| Formula | Space group | System | Method | Remark | Result | expt. |
|---|---|---|---|---|---|---|
| Cl5Cs3Zn | No. 140 | uniaxial strain ∥ [100]: +1.5%, transverse dimensions constant | HSE06@PBE | - | calculated smallest direct gap 5.830 eV | - |
| AlAs5Ga6P2 | No. 160 | +2% uniaxial strain parallel to [0001] | PBEsol | - | calculated band gap 0.62 eV | - |
| Os | P63/mmc | - | LDA | - | volume 13.7 Å³ per atom | volume 13.98 Å³/atom (diffraction) |
| WMoN2 | Pmm2 | -3% biaxial strain in the (100) plane, other dimensions held | optB86b-vdW | - | density of states within about 0.2 eV of the Fermi level 0.490 states/eV per atom; energy relative to the unstrained cell 58.00 meV/atom; mean in-plane stress, positive in tension -32.62 GPa | - |
| As4Ga3In3Sb2 | No. 6 | - | MACE-MPA-0 (machine-learned potential) | without LO-TO splitting | top optical phonon 232 cm⁻¹ | - |
| TiWAl | P-6m2 | at 7.5 GPa | r2SCAN | - | volume 15.2 Å³ per atom | - |
| PbSb2O6-type calcium metaantimonate | No. 162 | +1.5% uniaxial strain parallel to [1-100] | PBEsol | - | lowest optical phonon at the zone centre (negative if imaginary) 136.7 cm⁻¹; mean electronic relative permittivity 3.632; long-wavelength refractive index (mean over directions) 1.906 | - |
| N3TaW2 | No. 155 | +1% (0001) biaxial strain | PBEsol | - | volume 10.4 Å³ per atom | - |